Computed values

According to r2SCAN, cubic SrTiO3 (Pm-3m) has a volume of 12 Å³/atom. In experiments on it, the volume is 11.85 Å³/atom (diffraction). At the PBEsol level, Mg3ZnO4 (No. 47) (-1% uniaxial strain parallel to [100]) shows an E_strain of 0.924 meV/atom and a uniaxial stress σ (positive in tension) of -2.934 GPa. According to PBE, cubic BaZrO3 (under uniaxial strain of +2.25% in the [001] direction, other dimensions fixed) has an E_strain of 6.170 meV/atom and a uniaxial stress σ (positive in tension) of 5.827 GPa. At the PBEsol level, CsVMo2O8 (No. 164) (2 GPa) shows a calculated bandgap of 0.0 eV. At the PBE level, fcc Pd shows a B_0 of 170 GPa. Experimentally, it has a bulk modulus of 181 GPa. According to PET-OMat-S (machine-learned potential), Co2ZrWO8 (No. 38) (remark: not the ground state) has a B_0 of 49 GPa. According to vdW-DF-cx, ZrBr (No. 166) (+2.4% (0001) biaxial strain) has an avg. Fermi velocity v_F of 1.599 10⁵ m/s, an E_strain of 12.57 meV/atom and an average in-plane stress (tensile positive) of 3.347 GPa. According to r2SCAN, TiCu3O4 (No. 10) (4.5 GPa) has a net magnetization of 0.1 μ_B/atom.